Simulation summary

Calculations on InTlCs₂F₆ (Fm3̄m, No. 225) with LDA yield a volume of 19.6 Å³/atom. Calculations on Pb₃SSe₂ (P3̄m1, No. 164) with LDA yield a formation energy of -0.31 eV/atom. Calculations on ordered Cd₀.₅Zn₀.₅Se (P3̄m1, No. 164) with LDA yield a volume of 23.9 Å³/atom. Calculations on trigonal Te (P3₂21, No. 154) with PBE+D3 yield an energy relative to the P3121 structure of 0.00 meV/atom. With PET-OMat-S (machine-learned potential), we obtain for AlCo₄SiO₈ (F4̄3m, No. 216) ([111] axis strained uniaxially by -2.4%) an energy relative to the unstrained cell of 3.809 meV/atom and a uniaxial stress, positive in tension of -4.973 GPa. Calculations on AgHgAsS3 (Cc) (-4.5% biaxial strain in the (001) plane) with PET-MAD-S 1.6 (machine-learned potential) yield an energy relative to the unstrained cell of 18.97 meV/atom and a mean in-plane stress, positive in tension of -2.897 GPa. Calculations on ordered Ge₀.₅Si₀.₅O₂ (P2, No. 3) (uniaxially strained by -1.5% along [001], zero transverse strain) with mBJ yield an electron effective mass of 0.63 m_e. Calculations on tetragonal TiPbO₃ ((001) plane strained biaxially by -1%) with PBEsol (remark: doubtful) yield a lattice constant c of 4.341 Å. When unstrained TiPbO3 (P4mm) is measured, a = 3.899, c = 4.167 Å (158 K, diffraction).